Simulation summary

PbFCl-type BiOBr, neutral Bi vacancy (V_{Bi}), 24 atoms/cell by r2SCAN+D4 → maximum local spin moment 0.085 Bohr magnetons
H2FeO2 (P-3m1), sheet, 2 layers by LDA+U (remark: doubtful: the run may have ended in a false, metastable or unconverged electronic or spin state) → maximum local spin moment 3.520 Bohr magnetons
MnWO4 (P2/c) by r2SCAN → maximum local spin moment 4.424 Bohr magnetons [expt.: ordered moment 4.5 μB (wolframite, monoclinic P2/c, for Mn, 9 K, neutron diffraction)]
Al2SeS, Br substituting for Se in a sheet, 1 in 9 by PBE+D3(BJ) → maximum local spin moment 0.014 Bohr magnetons
Y2InN3 (Immm, #71), neutral Y vacancy (V_{Y}), 30 atoms/cell by WC → maximum local spin moment 0.260 Bohr magnetons
TiPt3SSe7 (P3m1, #156) by PBE+D3(BJ) → maximum local spin moment 0.166 Bohr magnetons
ScIn2AlO6 (R3, #146), Pb dopant on a Sc site (Pb_{Sc}), substituted fraction x = 1/4 by LDA → maximum local spin moment 0.396 Bohr magnetons
HfZrO4 (P21, #4), N dopant on an O site (N_{O}) (site 2 of 4), x_N = 6.25% by PBEsol (remark: doubtful) → maximum local spin moment 0.480 Bohr magnetons
Sn2Se3S, V substituting for Sn (next to 6 Se) in a sheet, 1 in 12 by PBEsol → maximum local spin moment 1.054 Bohr magnetons
TiSiN2O (Cc, #9), neutral Ti vacancy (V_{Ti}), 40 atoms/cell by PBEsol → maximum local spin moment 0.603 Bohr magnetons
calcite-type InBO3 (R-3c), N substituting for O, 4.17% N by r2SCAN (remark: doubtful) → maximum local spin moment 0.600 Bohr magnetons
CoCrS2Br2 (Pmm2), sheet, 1 layer by HSE03 → maximum local spin moment 2.806 Bohr magnetons